First-principles data

## anatase-type ZrO2 [I41/amd]
DFT-PBE results
ρ: 4.681 g/cm^3
mean NN distance: 2.083 angstrom
a: 4.032 angstrom
lattice parameter c: 10.76 angstrom
⟨d_NN⟩ (Zr site, 6-fold coordination): 2.110 angstrom
experimental value: ZrO2 (phase not stated): density = 6.1 g/cm³ (ceramic, approximate value)

## ZnCrTe2 [Pmmm]
DFT-PBE results
remark: not the ground state; doubtful: it includes the strain energy of another functional's geometry
formation energy per atom: -0.09 eV atom⁻¹

## GaCoNa2F7 [Imma]
PBE+U results
calculated E_g sampled on the k-grid (possibly larger than the full-zone gap, set to 0 when less than 0.1 eV): 3.30 eV

## GaInY2S6 [P-6m2]
DFT-PBE results
remark: doubtful: the gap is so narrow that the bands may be inverted
electron effective mass m*: 0.14 m_e

## AlLuO3 [P63/mmc]
PBE+D3(BJ) results
mean atomic volume: 11.5 Å³ per atom

## CrYO3 [Pnma], biaxial ε_∥ = +3%, (001) plane
DFT-PBEsol results
remark: not the ground state
largest atomic spin magnetic moment: 2.348 μB
strain-induced change in total energy: 18.87 meV/atom
mean in-plane stress (negative in compression): 9.169 GPa
experimental value: unstrained CrYO3 (Pnma): ordered moment = 2.96 μB (for Cr, 4.2 K)

## Al3Ga2InAs6 [Pm]
DFT-PBEsol results
formation energy per atom: -0.34 eV atom⁻¹

## Cu3Au-type Pt3Mn
DFT-PBE results
remark: doubtful
bulk modulus K: 218 GPa

## InS [Fm-3m]
MACE-MPA-0 (machine-learned potential) results
G_VRH: 17.56 GPa
E_Hill: 47.41 GPa
second-order elastic constant C11: 90.92 GPa
second-order elastic constant C12: 33.65 GPa
second-order elastic constant C44: 12.52 GPa

## VTe2, free-standing 2D crystal
DFT-PBEsol results
workfunction: 4.59 eV

## CsPbBrI2 perovskite [P4/mmm]
PET-MAD-S 1.6 (machine-learned potential) results
mean atomic volume: 47.8 Å³ per atom
experimental value: CsPbBrI2 (P21/m): volume = 48.16 Å³/atom (295 K, diffraction)

## NaCs2I3 [P-3m1]
DFT-PBEsol results
formation energy per atom: -1.58 eV atom⁻¹